First-principles data

At the PET-OMAD-S+D3(BJ) (machine-learned potential) level, the β-Si3N4 (0001) surface (d_slab = 5.8 Å) shows a surface energy per unit area of 3.12 J/m2. Measurements on Si3N4 (phase not stated) find a mean surface energy of 1.8 J/m² (powder, clean, not oxidised).

According to PBEsol, the (0001) surface of C40 TaSi2 (P6222) (13.1 Å film) has a work function φ of 4.27 eV. As measured, TaSi2 (P6422) has a work function of 4.75 eV.

At the r2SCAN level, Cd substituting for Al (next to 6 Al and 6 Nb) in TiNbAlC (P-6m2) (1 in 8) shows a lattice constant a of 3.077 angstrom, a unit-cell parameter c of 13.97 angstrom, an average bond length at the dopant site (12 nearest neighbors) of 3.003 angstrom and a relative variation of the volume per atom of 1.145 %.

According to PBE, ZrTaCN (R3m) (under +4.5% of biaxial strain in the (0001) plane) has a density of states within about 0.4 eV of the Fermi energy of 0.338 states/eV per atom.